Calculated properties

Crystal	Space group	System	Functional	Remark	V/N [A^3/atom]	experimental value
halite (common salt)	-	-	PBEsol	-	21.9	volume 22.43 Å³/atom (298 K, diffraction)
Ti2SiGeO8	Immm	-	PBEsol	-	9.5	-
Ge3Sn3N8	Pm	-	LDA	-	13.8	-
ZnGeN2 (zinc germanium dinitride)	P-6m2, hexagonal	-	optB86b-vdW	-	13.2	ZnGeN2 (Pna21): volume 11.40 Å³/atom (diffraction)
Cd4As2Se	P-6m2, hexagonal	-	PBEsol	-	28.8	-
Sb2TiScO6	Pmm2, orthorhombic	-	PBE	-	14.1	-
NiAs-type NiTe	P63/mmc	-2% uniaxial strain along [0001]	PET-OMat-S (machine-learned potential)	-	18.3	unstrained NiTe (P63/mmc): volume 18.45 Å³/atom (diffraction)
In4Al3P3As4	R3m, rhombohedral	-1% biaxial strain in the (0001) plane	PBEsol	-	24.3	-
PbRuO3	Pm-3m	-	r2SCAN	doubtful	12.4	-
γ-copper monoiodide	F-43m, cubic	-2% biaxial strain in the (111) plane	PBE	-	27.8	unstrained CuI (F-43m): volume 29.08 Å³/atom (diffraction)
Sc2AlBi3	P-6m2, hexagonal	-	optB88-vdW	-	28.3	-
MgPb2Se2Te	Imm2, orthorhombic	-1.5% biaxial strain in the (010) plane	PBEsol	-	27.0	-
TiC (titanium(IV) carbide)	P6_3mc, hexagonal	-	PBE	-	11.9	TiC (Fm-3m): volume 10.13 Å³/atom (diffraction)
CdPbSi2O7	C2	-	PBE+D3(BJ)	-	12.8	-
Pb2WO5	C2/m, monoclinic	-	PBEsol	-	17.4	-
rock-salt HfN	Fm-3m	-	AM05	-	11.4	volume 11.53 Å³/atom (diffraction)
IrSnO4	Cmmm	+3% biaxial strain in the (100) plane	MACE-MPA-0 (machine-learned potential)	-	12.5	-
Ru3NiSi8	Cmmm, orthorhombic	at 5 GPa	PET-OMAD-S (machine-learned potential)	-	13.8	-
CoFe	P-6m2, hexagonal	-	PBEsol	doubtful: a missing or small moment may come from starting with too little spin, or none	10.0	CoFe (Pm-3m): volume 11.66 Å³/atom (diffraction)
ZrSi2NbN4	Cmmm, orthorhombic	-	PBE	-	11.1	-
SnSSe	P3m1, trigonal	-	PBE+D3(BJ)	-	24.0	-
HgCd3S3Se	P3m1	-	optB88-vdW	-	27.2	-
Ge3Si3N8	Pm	-1.5% biaxial strain in the (100) plane	PBEsol	-	11.2	-
Si5C2Ge3	I-4m2, tetragonal	+2% biaxial strain in the (001) plane	PBEsol	-	16.5	-